Calculations on C$_{10}$H$_{14}$CuN$_{4}$O$_{12}$ (P$\bar{1}$) with r²SCAN+rVV10 shifted to the HSE06 gap yield a principal refractive index at 589 nm (21° from b) of 1.42, a RI at 589 nm (27° from the c axis) of 1.76 and a refractive index at 589 nm for light polarized at 41° to a of 1.79.

Calculations on K$_{2}$La$_{2}$PaSe$_{6}$ (C2/m) with r²SCAN+rVV10 shifted to the HSE06 gap yield a refractive index n for 589 nm light polarised normal to (001) of 2.13, a n$_{b}$(589 nm) of 2.43 and a refractive index at 589 nm for light polarized along a of 2.44.

Calculations on lanthanum scandium oxide (P6$_{3}$/mmc) with r²SCAN shifted to the HSE06 gap yield an index of refraction at 589 nm for light polarized perpendicular to the c-axis of 1.99 and a n$_{c}$(589 nm) of 2.01. In experiments on LaScO3 (Pnma), the refractive index is 2.15 (film, ellipsometry at 400 nm) and the refractive index is 2.11 (film, ellipsometry at 400 nm).

With r²SCAN+rVV10 shifted to the HSE06 gap, we obtain for C$_{12}$H$_{20}$Cl$_{2}$PdS$_{2}$ (P$\bar{1}$) a refractive index at 589 nm for light polarized at 30° to a of 1.74, a principal refractive index at 589 nm (49° from b) of 1.90 and a RI at 589 nm (31° from the c axis) of 1.91.

With r²SCAN+rVV10 shifted to the HSE06 gap, we obtain for C$_{4}$H$_{10}$N$_{4}$O$_{2}$ (C2/c) a RI at 589 nm (4° from the c axis) of 1.53, a refractive index at 589 nm for light polarized almost perpendicular to the bc plane of 1.62 and a n$_{b}$(589 nm) of 1.84.

With r²SCAN+rVV10 shifted to the HSE06 gap, we obtain for C12H9Cl2N3O4 (P-1) a RI at 589 nm (25° from the c axis) of 1.50, a principal refractive index at 589 nm (24° from b) of 2.00 and a refractive index at 589 nm for light polarized at 51° to a of 2.03.

With r²SCAN shifted to the HSE06 gap, we obtain for LiCdInF$_{6}$ (P4$_{2}$nm) an index of refraction at 589 nm for light polarized perpendicular to the c-axis of 1.48 and a n$_{c}$(589 nm) of 1.51.

With r²SCAN shifted to the HSE06 gap, we obtain for silver yttrium double molybdate (C2/m) a n$_{b}$(589 nm) of 2.30, a RI at 589 nm (5° from the c axis) of 2.32 and a refractive index at 589 nm for light polarized almost perpendicular to the bc plane of 2.42.

With r²SCAN shifted to the HSE06 gap, we obtain for orthorhombic HfRbCsO3 (Cmcm) a refractive index at 589 nm for light polarized along a of 1.75, a n$_{b}$(589 nm) of 1.80 and a n$_{c}$(589 nm) of 1.80.

Calculations on BaPdO$_{3}$ (C2/m) with r²SCAN shifted to the HSE06 gap yield a refractive index at 589 nm for light polarized at 4° to a of 2.70, a n$_{b}$(589 nm) of 2.72 and a refractive index at 589 nm nearly normal to the ab plane of 2.99.

With r²SCAN+rVV10 shifted to the HSE06 gap, we obtain for Rb$_{2}$K$_{2}$ZnAs$_{2}$ (R$\bar{3}$m) an index of refraction at 589 nm for light polarized perpendicular to the c-axis of 2.46 and a n$_{c}$(589 nm) of 3.15.

Calculations on SrV$_{4}$O$_{10}$ (Cm) with r²SCAN+U shifted to the HSE06 gap yield a n$_{b}$(589 nm) of 2.26, a refractive index at 589 nm nearly normal to the ab plane of 2.31 and a refractive index at 589 nm for light polarized at 7° to a of 3.32.

Calculations on Rb2ZnF5 (P4/mmm) with r²SCAN shifted to the HSE06 gap yield an index of refraction at 589 nm for light polarized perpendicular to the c-axis of 1.85 and a n$_{c}$(589 nm) of 1.40.

Calculations on K$_{2}$SnGeBr$_{6}$ (R3) with r²SCAN+rVV10 shifted to the HSE06 gap yield an index of refraction at 589 nm for light polarized perpendicular to the c-axis of 2.40 and a n$_{c}$(589 nm) of 2.36.

With r²SCAN+rVV10 shifted to the HSE06 gap, we obtain for HgZn$_{3}$Se$_{4}$ (Pmn2$_{1}$) a refractive index at 589 nm for light polarized along a of 2.85, a n$_{b}$(589 nm) of 2.83 and a n$_{c}$(589 nm) of 2.91.

Calculations on Bi$_{6}$ZrO$_{8}$(PO$_{4}$)$_{2}$ (C2) with r²SCAN shifted to the HSE06 gap + spin-orbit coupling yield a refractive index at 589 nm for light polarized at 9° to a of 2.18, a n$_{b}$(589 nm) of 2.26 and a refractive index at 589 nm nearly normal to the ab plane of 2.30.

With r²SCAN+rVV10 shifted to the HSE06 gap, we obtain for C17H17O5P (P21) a n$_{b}$(589 nm) of 1.63, a refractive index at 589 nm for light polarized at 37° to a of 1.92 and a RI at 589 nm (22° from the c axis) of 2.07.

Calculations on K2CuP2O7 (P-421m) with r²SCAN shifted to the HSE06 gap yield an index of refraction at 589 nm for light polarized perpendicular to the c-axis of 1.62 and a n$_{c}$(589 nm) of 1.54.

Calculations on cupric bromide (C2/m) with r²SCAN+rVV10 shifted to the HSE06 gap yield a refractive index n for 589 nm light polarised normal to (001) of 1.91, a n$_{b}$(589 nm) of 3.27 and a refractive index at 589 nm for light polarized along a of 3.61.

With r²SCAN shifted to the HSE06 gap, we obtain for Th2Te3O11 (P21/c) a RI at 589 nm (11° from the c axis) of 2.12, a n$_{b}$(589 nm) of 2.14 and a refractive index at 589 nm for light polarized at 30° to a of 2.19.

Calculations on K2CeHgS4 (P2/m) with r²SCAN+rVV10 shifted to the HSE06 gap yield a RI at 589 nm (18° from the c axis) of 2.45, a refractive index at 589 nm for light polarized at 38° to a of 2.53 and a n$_{b}$(589 nm) of 2.77.

Calculations on In$_{2}$GaAlS$_{4}$ (I$\bar{4}$) with r²SCAN+rVV10 shifted to the HSE06 gap yield an index of refraction at 589 nm for light polarized perpendicular to the c-axis of 3.16 and a n$_{c}$(589 nm) of 2.90.

With r²SCAN shifted to the HSE06 gap, we obtain for Ba3LaRhO6 (R-3c) an index of refraction at 589 nm for light polarized perpendicular to the c-axis of 2.14 and a n$_{c}$(589 nm) of 2.24.

Calculations on Ba$_{2}$YCu$_{3}$O$_{6}$F (Pmmm) with r²SCAN shifted to the HSE06 gap yield a refractive index at 589 nm for light polarized along a of 2.49, a n$_{b}$(589 nm) of 2.90 and a n$_{c}$(589 nm) of 2.29.